Ag5InAsO6 [P312], +1% biaxial strain in the (0001) plane by PBEsol -> lattice constant a 5.621 Å, lattice constant c 6.335 Å, density 7.904 g/cm³, mean distance to the nearest neighbour 2.057 Å, shortest distance from In to its first shell of neighbours 2.195 Å, longest distance from In to its first shell of neighbours 2.195 Å
Cd2ZnS2Se [Imm2] by PBEsol -> lattice constant a 4.069 Å, lattice constant b 12.16 Å, lattice constant c 5.795 Å, density 5.019 g/cm³, mean distance to the nearest neighbour 2.410 Å
cubic BaTiO3 [Pm-3m], -1% biaxial strain in the (111) plane by PBE -> lattice constant a 4.013 Å, density 5.991 g/cm³, mean distance to the nearest neighbour 2.170 Å, shortest distance from Ba to its first shell of neighbours 2.823 Å, longest distance from Ba to its first shell of neighbours 2.852 Å, strain normal to the (111) plane 0.516 %; vs lab value: unstrained BaTiO3 (cubic perovskite, Pm-3m): a = 4.018 Å (above 120 C); unstrained BaTiO3 (cubic, Pm-3m): density 6.02 g/cm³
GaS [P-6m2], -1.5% biaxial strain in the (0001) plane by PBE+D3(BJ) -> lattice constant a 3.535 Å, lattice constant c 15.46 Å, density 4.041 g/cm³, mean distance to the nearest neighbour 2.325 Å, shortest distance from Ga to its first shell of neighbours 2.325 Å, longest distance from Ga to its first shell of neighbours 2.445 Å; vs lab value: unstrained GaS (P63/mmc): density 3.86 g/cm³ (298 K)
monoclinic V<sub>3</sub>Ti<sub>4</sub>N<sub>7</sub> [C2/m], under uniaxial strain of +2% in the [100] direction by r²SCAN -> lattice constant a 9.947 Å, lattice constant b 2.936 Å, lattice constant c 8.917 Å, density 5.667 g/cm³, mean distance to the nearest neighbour 2.058 Å, shortest distance from N to its first shell of neighbours 2.013 Å
orthorhombic AlPrEu<sub>2</sub>O<sub>5</sub> [Cmc2<sub>1</sub>] by PBE+U -> lattice constant a 7.629 Å, lattice constant b 13.13 Å, lattice constant c 5.838 Å
rhombohedral InScAl<sub>6</sub>N<sub>8</sub> [R-3m], biaxially strained by +1% in the (0001) plane by PBE -> lattice constant a 3.008 Å, lattice constant c 58.52 Å, density 4.711 g/cm³, mean distance to the nearest neighbour 2.098 Å, shortest distance from Al to its first shell of neighbours 2.061 Å, longest distance from Al to its first shell of neighbours 2.096 Å
GeSi3O8 [Cmmm], +3% biaxial strain in the (010) plane by PBE -> lattice constant a 6.231 Å, lattice constant b 6.053 Å, lattice constant c 5.659 Å, density 4.433 g/cm³, mean distance to the nearest neighbour 1.824 Å, shortest distance from Ge to its first shell of neighbours 1.913 Å
Cs2PbGeI6 [P4/mmm], at 1.5 GPa by PBE -> lattice constant a 6.080 Å, lattice constant c 12.08 Å, density 4.859 g/cm³, mean distance to the nearest neighbour 3.232 Å
monoclinic Cr<sub>2</sub>F<sub>5</sub> [C2/c] by LDA -> lattice constant a 7.572 Å, lattice constant b 7.224 Å, lattice constant c 6.978 Å, density 4.027 g/cm³, mean distance to the nearest neighbour 1.893 Å, β of the conventional cell 120.7 °; vs lab value: a = 7.773, b = 7.54, c = 7.44 Å (single crystal, 295 K, single-crystal diffraction, on the paper's own axes)
hcp Mg [P6<sub>3</sub>/mmc] by PBE -> lattice constant a 3.199 Å, lattice constant c 5.164 Å, density 1.764 g/cm³, mean distance to the nearest neighbour 3.175 Å; vs lab value: a = 3.2, c = 5.2 Å (hcp, 298 K), density 1.74 g/cm³ (HCP, 298 K)
Fe2CoPd [Cmmm], +2% biaxial strain in the (010) plane by PBEsol -> lattice constant a 5.638 Å, lattice constant b 12.52 Å, lattice constant c 2.755 Å, density 9.464 g/cm³, mean distance to the nearest neighbour 2.425 Å, shortest distance from Fe to its first shell of neighbours 2.266 Å